Computed values

| Compound | Space group | Method | Remark | ΔH_f [eV per atom] | expt. |
|---|---|---|---|---|---|
| InPS2Se2 | C2 | HSE06 hybrid DFT | doubtful: it includes the strain energy of another functional's geometry | -0.40 | - |
| CaPdAuZn | R3m | r2SCAN meta-GGA | - | -0.62 | - |
| BaScMg | Imma | vdW-DF2 | - | 0.07 | - |
| Zr6AlSn | P4/mmm | optB88-vdW | - | -0.34 | - |
| TiRu2 | Fd-3m | MS1 | - | -0.19 | - |
| copper indium disulfide | P3m1 | DFT (PBEsol) | - | -0.43 | CuInS2 (I-42d): formation enthalpy = -221.7 kJ/mol, or -0.5744 eV/atom |
| beta-trilithium antimonide | - | WC | - | -0.66 | - |
| ZrV5Sn2 | P-4m2 | r2SCAN+SOC | doubtful: it includes the strain energy of another functional's geometry | -0.07 | - |
| Ta4ZrVN6 | P-6 | DFT-LDA | - | -1.60 | - |
| Na2Sb2STe2Se | P1 | PET-OMAD-S (machine-learned potential) | - | -0.51 | - |
| Cs2MnI5Br | I4mm | MS-PBEl | - | -1.04 | - |
| Ba2TiSnO6 | Amm2 | HSE06 hybrid DFT | - | -2.79 | - |